Computed values

L1₂-ordered Pt3Ag, +1.6% biaxial strain in the (001) plane / PBEsol+SOC / density of states within about 0.2 eV of the Fermi energy 1.010 states/eV per atom / mean carrier speed at the Fermi energy 3.498 10⁵ m/s
TaNb3 (P2/m) / r²SCAN / mean atomic volume 18.0 Å³ per atom
AgLaCoAl2 (P4/mmm), on the lattice of MgLaCoAl2 / HSE06 / density of states within about 0.2 eV of the Fermi energy 0.360 states/eV per atom / spin polarization near the Fermi level -24.36 % / largest atomic spin magnetic moment 1.618 μ_B
VFe4AlSi2 (R-3m), -0.75% biaxial strain in the (10-10) plane / r²SCAN (remark: without LO-TO splitting) / maximum zone-center phonon frequency (no LO-TO splitting) 407 1/cm
Cs2CuAuBr6 (I4/mmm) / MACE-MPA-0 (machine-learned potential) / bulk modulus B 12 GPa
BaLa2ZnSe5 (I4/mcm), on the lattice of BaLa2ZnS5 / r²SCAN (remark: doubtful) / mean electronic dielectric constant ε_∞ 7.729 / directionally averaged long-wavelength refractive index 2.780
delta-GaSe, -1% uniaxial strain along [1-100] / PET-OMat-S+D3(BJ) (machine-learned potential) / energy relative to the unstrained structure 0.615 meV/atom / uniaxial stress (tension positive) -0.822 GPa
LaY4Cu (P4/mmm), on the lattice of LaY4Ag / HSEsol+SOC / density of states within about 0.2 eV of the Fermi energy 1.370 states/eV per atom
NiCu3Ag2 (P-3m1) / r²SCAN+rVV10 / mean atomic volume 13.2 Å³ per atom
AuSbSn (P4/nmm) / HSE06 / mean atomic volume 24.6 Å³ per atom
HfZrPtS6 (P3m1), +0.75% biaxial strain in the (0001) plane / LDA / mean atomic volume 19.6 Å³ per atom
Mg2GeO4 (Fddd) / PET-OMat-S (machine-learned potential) / mean atomic volume 11.5 Å³ per atom; vs observed: Mg2GeO4 (Fd-3m): volume = 10.01 Å³/atom (diffraction)
Sn2GeSi (R3m), +3% biaxial strain in the (0001) plane / r²SCAN / theoretical energy gap 0.00 eV
Ru2Cu (R32) / r²SCAN / ρλ product along [001] 9.503 10⁻¹⁶ Ω m²
K2CaMgF6 (Fm-3m) / HSE06 / theoretical minimum direct energy gap 8.978 eV
ScGaAlN3 (P3m1) / vdW-DF-C09 / mean atomic volume 9.8 Å³ per atom